| formula | space group | system | measured | method | volume [Å³ per atom] |
|---|---|---|---|---|---|
| MgIn2GeO6 | R3, rhombohedral | - | - | AM05 | 11 |
| Sr3Al2As4 | C2/c, monoclinic | - | - | MACE-MPA-0 (machine-learned potential) | 27 |
| Hf2PdAu3 | P4mm | - | - | HSE06 | 18 |
| SrAgPO4 | Cmcm, orthorhombic | - | - | r²SCAN+D4 | 14 |
| super-Cmcm InSb | - | uniaxial strain ε = +1.2% along [100] | unstrained InSb (F-43m): volume 33.98 Å³/atom (diffraction) | PBEsol | 27 |
| BaAl2TiO6 | R-3, rhombohedral | - | - | rigid-ion Morse (force field) | 14 |
| CdGa4Sb4Te | R3m | - | - | r2SCAN | 30 |
| WSTe | P-3m1, trigonal | - | - | PET-MAD-S 1.6+D3(BJ) (machine-learned potential) | 21 |
| GeSeTe | P21/m, monoclinic | - | - | r²SCAN+rVV10 | 27 |
| Nb5Pd | Cmmm, orthorhombic | -1% isotropic strain within the (010) plane | - | optPBE-vdW | 17 |
| beta-HgS | F-43m | - | volume 25.05 Å³/atom (diffraction) | optPBE-vdW | 27 |
| 6H-ZnS | - | under 3 GPa | ZnS (8-layer polytype, P63mc) at ambient pressure: volume 19.71 Å³/atom (diffraction) | LDA | 18 |